Simulation summary

DFT (PBEsol) predicts that Zr4Ta2N3 (space group P4mm) has a volume of 14.4 Å³ per atom.
r2SCAN+U gives Cs2Cr2O5 (space group I213) a volume of 20.0 Å³ per atom.
DFT (r2SCAN) predicts that CaPb (space group Cmcm) has a volume of 31.8 Å³ per atom.
r2SCAN+rVV10 predicts that Rb2AgNbS4 (space group Pccm) has a volume of 27.9 Å³ per atom. Experimentally, Rb2AgNbS4 (Fddd) has a volume of 29.60 Å³/atom (diffraction).